In experiments on unstrained InSe (gamma (layered), R3m), the highest zone-centre phonon is 227 cm⁻¹ (Raman).
Q: What does PBE+D3(BJ) give for gamma-InSe [R3m] (-3% uniaxial strain along [0001]) (remark: without LO-TO splitting)?
A: The top optical phonon is 222 cm⁻¹.

Q: What does DFT-PBE give for stannic selenide [P42/mnm] (remark: without LO-TO splitting)?
A: The top optical phonon is 189 cm⁻¹.